First-principles data

YSc2InN4 in I4/mmm, on the lattice of YSc2GaN4 | GGA-PBEsol | reciprocal of the direction-averaged inverse hole effective mass 0.591 m₀
PtIrSi2 in P21/m, No. 11, ε_biax = -1% in the (010) plane | GGA-PBE | electronic DOS in a window of about ±0.2 eV centered on the Fermi energy 0.140 states/eV per atom | ΔE vs. the undeformed cell 3.398 meV atom⁻¹ | mean biaxial stress (tension positive) -3.716 GPa
HfCdCu2O4 in P-3m1, No. 164 | vdW-DF | theoretical bandgap 0.00 eV
NbTa2Si6 in C222, No. 21 | revTPSS | electronic DOS in a window of about ±0.2 eV centered on the Fermi energy 0.369 states/eV per atom
In2Cu in P-3m1, No. 164 | RPBE | electronic DOS in a window of about ±0.2 eV centered on the Fermi energy 0.362 states/eV per atom | average Fermi velocity 10.55 10⁵ m/s
SiSn in Cm, No. 8, ε_biax = +2% in the (001) plane | GFN1-xTB (tight binding) | volume 27.5 Å3/atom
Zn3SSeTe in P3m1, No. 156 | rSCAN | electronic DOS in a window of about ±0.2 eV centered on the Fermi energy 0.188 states/eV per atom
Ga2NP in P3m1, No. 156, ε_biax = -2% in the (0001) plane | GGA-PBE | strain perpendicular to the (0001) plane 0.935 %
B8N7P in Cm, No. 8 | PET-MAD-S 1.6 (machine-learned potential) | volume 6.5 Å3/atom
Hg4SSe3 in P3m1, No. 156, (0001)-plane biaxial strain: +2.4%, cell clamped out of plane | Stillinger-Weber (force field) | ΔE vs. the undeformed cell 12.03 meV atom⁻¹ | mean biaxial stress (tension positive) 2.818 GPa
Al3InO6 in R32, No. 155, ε_biax = +1% in the (0001) plane | GGA-PBEsol | theoretical minimum direct band gap 3.620 eV
Zr2Hf2GeO10 in R-3m, No. 166 | GGA-PBEsol | volume 10.4 Å3/atom
CaCuAlSb2 in P3m1, -0.75% biaxial strain in the (0001) plane | vdW-DF-C09 | electronic DOS in a window of about ±0.2 eV centered on the Fermi energy 0.083 states/eV per atom | ΔE vs. the undeformed cell 1.187 meV atom⁻¹ | mean biaxial stress (tension positive) -0.998 GPa
MoWO6 in P4/mmm, No. 123 | GGA-PBE | volume 14.1 Å3/atom
bcc Ti | GGA-PBEsol | volume 16.5 Å3/atom; vs experiment: volume 17.68 Å³/atom (298 K, diffraction)
Al2Ga5InN8 in Cm, No. 8 | GGA-PBE | volume 12.0 Å3/atom